Calculated properties

[DFT-r2SCAN] In2AlGaTe4 in I-42m (remark: without LO-TO splitting): highest optical phonon frequency at Γ = 315 cm^-1
[PET-MAD-S 1.6 (machine-learned potential)] orthorhombic Hg4MgZnSe4Te2 in C222: enthalpy of formation = -0.52 eV/atom
[GFN1-xTB (tight binding)] hexagonal boron phosphide in P-6m2 (remark: without LO-TO splitting): highest optical phonon frequency at Γ = 922 cm^-1; vs expt.: BP (zinc blende, F-43m): highest zone-centre phonon 794 cm⁻¹ (300 K, Raman scattering)
[DFT-r2SCAN] monoclinic Mo3Ag in P2/m: enthalpy of formation = 0.41 eV/atom
[DFT-PBEsol] tetragonal MgRu2Al3 in P4/mmm: lowest zone-center optical phonon frequency (negative if imaginary) = 115.1 cm^-1
[B1WC] ZrS3 in P21/m, -1.2% biaxial strain in the (001) plane: calculated minimum vertical band gap = 2.000 eV; vs expt.: unstrained ZrS3 (ZrSe3 type, P21/m): smallest direct gap 2.57 eV (single crystal, E perpendicular to b, optical absorption)
[DFT (LDA)] Tl2SeBr6 in I4/m: elastic stiffness c44 = 5.49 GPa, νH = 0.383, aggregate compressional wave velocity VP = 2.403 km s⁻¹, polycrystalline shear wave velocity = 1.046 km s⁻¹, Debye temperature from elastic wave velocities = 115.2 K
[DFT-PBEsol] orthorhombic RuMo3CN in Imm2, constrained to the TiMo3CN lattice: D(E) averaged from about 0.2 eV below to about 0.2 eV above EF = 0.559 states/eV per atom, free-carrier plasma energy averaged over all directions = 3.652 eV, direction-averaged ρλ = 13.04 10⁻¹⁶ Ω m²
[PET-OMAD-S (machine-learned potential)] orthorhombic Ta4Cu in Fmmm (remark: without LO-TO splitting): highest optical phonon frequency at Γ = 210 cm^-1
[DFT (LDA)] orthorhombic MgVO3 in Cmcm, biaxially strained by +0.8% in the (100) plane: magnetic moment per atom = 0.20 μB per atom
[DFT-PBEsol] Zn6TiO8 in Fm-3m, -1.5% uniaxial strain along [111]: ΔE vs. the undeformed cell = 1.309 meV atom⁻¹, axial stress under uniaxial loading (tensile positive) = -2.707 GPa
[DFT-HSE06] cubic NaAg3HfS4 in P-43m: calculated band gap Eg = 2.42 eV
[DFT-HSE06] tetragonal BaMg2Ag2 in I4/mmm: calculated band gap Eg = 0.00 eV
[DFT-HSE06] tetragonal Sr2Cr3As2O2 in I-4m2, biaxially strained by -1% in the (001) plane: cell volume per atom = 17.1 A^3/atom
[DFT-HSE06] AlGa2AsO7 in Cm: calculated minimum vertical band gap = 5.154 eV
[DFT-HSE06] tetragonal Mo3RhPt2 in P4/mmm (remark: doubtful: it includes the strain energy of another functional's geometry): enthalpy of formation = -0.27 eV/atom